First-principles data

Task: estimate the DFT-LDA result for trigonal NbSeTe [P3̄m1, no. 164].
Answer: theoretical energy gap 0.00 eV

Task: estimate the GGA-PBEsol result for tetragonal ordered PbTe₀.₅Se₀.₅ [P4/mmm, no. 123].
Answer: theoretical energy gap 0.25 eV
When PbTe0.5Se0.5 (alloy, Fm-3m) is measured, the band gap is 0.3 eV (300 K, optical gap).

Q: What does HSE06@PBE give for orthorhombic Al₂InP₃(100) surface [Imm2, no. 44] (film thickness 4.0 Å)?
A: The theoretical energy gap is 2.97 eV.

Task: estimate the GGA-PBEsol result for tetragonal ordered InP₀.₅As₀.₅(110) surface [I4̄2d, no. 122] (film thickness 4.3 Å).
Answer: theoretical energy gap 1.68 eV